Computed values

ordered Na0.5Li0.5Te (P63/mmc) / MACE-MPA-0 (machine-learned potential) / V/N 28.5 Å³ per atom
Ge2SbGaTe5 (P3m1), biaxial ε∥ = -0.8%, (0001) plane / rev-vdW-DF2 / V/N 28.2 Å³ per atom
VLiSe2 (R-3m), P = 4 GPa / PET-OMat-S (machine-learned potential) / V/N 17.3 Å³ per atom
Al2O2Se (I4/mmm) / DFT (LDA) / V/N 12.0 Å³ per atom
ZrTi2MoSi8 (C222), -2.4% uniaxial strain along [001] / SevenNet-0 (machine-learned potential) / V/N 14.5 Å³ per atom
L12 Cu3Pd / DFT (PBE) / V/N 12.8 Å³ per atom [measured: volume = 12.56 Å³/atom (diffraction)]
Ir3TaLi4O8 (R-3m) / DFT (PBEsol) / V/N 9.8 Å³ per atom
SnOS (P213) / DFT (PBEsol) / V/N 15.7 Å³ per atom
Si3C (P3m1) / GFN1-xTB (tight binding) / V/N 16.3 Å³ per atom
ordered Si0.5Ge0.25Sn0.25 (P3m1), biaxial ε∥ = -4.5%, (0001) plane / GFN1-xTB (tight binding) / V/N 23.6 Å³ per atom
24R-ZnS (R3m) / DFT (PBE) / V/N 20.2 Å³ per atom [measured: ZnS (10-layer polytype, P63mc): volume = 19.76 Å³/atom (diffraction)]
Sn3C (P-3m1) / PET-MAD-S 1.6 (machine-learned potential) / V/N 23.7 Å³ per atom
CoK2Se2 (Ibam) / MACE-MPA-0 (machine-learned potential) (remark: not the ground state) / V/N 29.6 Å³ per atom
TaTi2RuSi4 (Pmmm) / PET-OMat-S (machine-learned potential) / V/N 14.7 Å³ per atom
Zr3PbC2Ge2 (Cmm2) / DFT (PBE) / V/N 22.6 Å³ per atom
gamma-CuI (F-43m) / PET-OMat-S (machine-learned potential) / V/N 27.9 Å³ per atom [measured: volume = 27.74 Å³/atom (diffraction)]
AgHgAsS3 (Cc), -1.5% biaxial strain in the (001) plane / DFT (r2SCAN) / V/N 22.4 Å³ per atom [measured: unstrained AgHgAsS3 (Cc): volume = 21.86 Å³/atom (diffraction)]
orthorhombic tridymite (SiO2) (C2221), biaxial ε∥ = +2%, (100) plane / RPBE / V/N 15.8 Å³ per atom [measured: unstrained SiO2 (C2221): volume = 15.08 Å³/atom (diffraction)]
SnRu3YSi (P-6m2), biaxial ε∥ = +2.4%, (0001) plane / PET-OMat-S (machine-learned potential) / V/N 18.6 Å³ per atom
Hf5GaSn3 (P63/mcm), -0.5% uniaxial strain along [1-100] / MACE-MPA-0 (machine-learned potential) / V/N 20.7 Å³ per atom
SnCuAg2 (P3m1) / DFT (PBEsol) / V/N 17.5 Å³ per atom
NaW2O6 (Fm-3m) / DFT (PBEsol) / V/N 12.6 Å³ per atom
ordered MnGeSe1.5Te0.5 (Pm), [100] axis strained uniaxially by -0.8% / rev-vdW-DF2 / V/N 22.1 Å³ per atom
demicheleite-(Br) (BiSBr), [010] axis strained uniaxially by +1.2% / r²SCAN+rVV10 / V/N 27.4 Å³ per atom [measured: unstrained BiSBr (Pnma): volume = 26.00 Å³/atom (diffraction)]
3C-SiC (F-43m), +1% biaxial strain in the (001) plane / non-SCC DFTB (tight binding) / V/N 10.7 Å³ per atom [measured: unstrained SiC (F-43m): volume = 10.35 Å³/atom (diffraction)]
InBN2 (P3m1) / MACE-MPA-0 (machine-learned potential) / V/N 10.6 Å³ per atom
WPbLi2O6 (P4/m) / DFT (PBEsol) / V/N 12.0 Å³ per atom
C14 Laves phase Fe2Nb, biaxial ε∥ = +1%, (0001) plane / PET-OMat-S (machine-learned potential) / V/N 13.3 Å³ per atom
ordered Ge0.375Si0.625 (Pm), [100] axis strained uniaxially by -1.6% / Tersoff (force field) / V/N 20.8 Å³ per atom
ZrSe2 (Fm-3m) / DFT (LDA) / V/N 22.7 Å³ per atom
Ti2ZrBa3O9 (Cmm2), biaxial ε∥ = +1.6%, (100) plane / rigid-ion Morse (force field) (remark: doubtful) / V/N 13.8 Å³ per atom
wurtzite GaN (P63mc), at 4 GPa / DFT (PBEsol) / V/N 11.1 Å³ per atom [measured: GaN (P63mc) at ambient pressure: volume = 11.52 Å³/atom (diffraction)]